Simulation summary

rhombohedral La2PbSnO6 in R-3 | r2SCAN+rVV10 | enthalpy of formation: -2.64 eV atom⁻¹
trigonal La2YLuO6 in P3m1, at 3 GPa | PBE | volume: 14.5 Å³ per atom
trigonal Zn3Hg3S3TeSe2 in P31m | AM05 | volume: 24.7 Å³ per atom
tetragonal AgLiZnS2 in I-4m2 | PBEsol | enthalpy of formation: -0.47 eV atom⁻¹
trigonal LaYO3 in P3m1, (10-10) biaxial strain, ε = +4.5% | mBJ (remark: doubtful) | hole eff. mass (directional harmonic avg.): 2.381 m_0
GeSi3O8 in C2/m, -1.5% biaxial strain in the (100) plane | PBE | CBM effective mass: 0.44 m_0
orthorhombic NaZnF3 in Pnma | MS2 | calculated energy gap: 3.99 eV
monoclinic Pt5Pd3Si8 in Pm, -2% [001] uniaxial strain | PBEsol | maximum first-shell bond length around platinum: 2.887 angstrom | average Poisson strain: 0.730 %
orthorhombic Cs2AuGaCl6 in Pmn21, at 4 GPa | PET-OMat-S (machine-learned potential) | volume: 26.1 Å³ per atom
tetragonal MgAl2ZrO6 in P4/mmm | PBE | hole eff. mass (directional harmonic avg.): 0.884 m_0
monoclinic Zn2Sn2GeO8 in C2/m, fixed Cd2Sn2GeO8 cell | TPSS | CBM effective mass: 0.17 m_0
Mo4STe7, isolated sheet | rVV10 | density of states within about 0.2 eV of the Fermi energy: 0.301 states/eV per atom
monoclinic Cd3ZnSe4 in Pc | PET-OMAD-S+D3(BJ) (machine-learned potential) | Voigt–Reuss–Hill shear modulus: 16.09 GPa | E_Hill: 44.19 GPa | largest normal-mode wavenumber at the simulation cell's Brillouin-zone center: 220.9 cm-1 | relative energy E_rel (reference: P21 ordering): 2.615 meV atom⁻¹ | Poisson's ratio from the Hill-averaged bulk and shear moduli: 0.373 | v_L (polycrystal): 3.704 km s⁻¹
monoclinic HfTaC2 in Pm | PBE | enthalpy of formation: -0.87 eV atom⁻¹
cubic Mg3As2 in Pn-3m | LDA | calculated E_g^dir: 0.657 eV; vs observed: Mg3As2 (cubic, Ia-3): band gap 2.6 eV
tetragonal Ca2TiSnO6 in I4/m, fixed Sr2TiSnO6 cell | PBEsol | lowest zone-centre optic mode frequency (negative when imaginary): -142.6 cm-1 | ⟨ε_∞⟩: 5.101 | orientationally averaged refractive index in the long-wavelength limit: 2.259 | optical anisotropy Δn (n_e − n_o): 0.029
cubic CsMoF3 in Pm-3m | PBEsol | enthalpy of formation: -1.86 eV atom⁻¹
monoclinic PbTiTa2Se8 in Cm, (001) biaxial strain, ε = +1.6% | PBEsol | elastic strain energy: 3.977 meV atom⁻¹ | average in-plane normal stress (+ tensile, − compressive): 1.541 GPa
LaLuO3 in P21/m | PBE0@PBE | calculated E_g^dir: 6.829 eV; vs observed: LaLuO3 (Pnma): optical gap 5.6 eV (at an unstated temperature, on a single crystal)
trigonal Mg2CdPAs in P3m1, +2.4% (0001) biaxial strain, out-of-plane dimension fixed | SevenNet-l3i5 (machine-learned potential) | elastic strain energy: 10.05 meV atom⁻¹ | average in-plane normal stress (+ tensile, − compressive): 2.969 GPa
cubic MoCoSi in F-43m | r2SCAN | density of states within about 0.2 eV of the Fermi energy: 1.016 states/eV per atom | average Fermi velocity: 1.955 10⁵ m/s | electron spin polarization in an energy window around E_F: 85.67 % | highest spin magnetic moment among all atomic sites: 0.504 μ_B
orthorhombic YScTa2Ga4As4 in C222, +2% [100] uniaxial strain | PBEsol | calculated energy gap: 0.00 eV
rhombohedral AgCuCl2 in R-3m | r2SCANh (remark: doubtful: the step to a band edge, which was taken from another method's bands, may not hold here) | calculated E_g^dir: 1.547 eV
SnSi2O6 in C222, +3% biaxial strain in the (001) plane | r2SCAN | calculated E_g^dir: 3.948 eV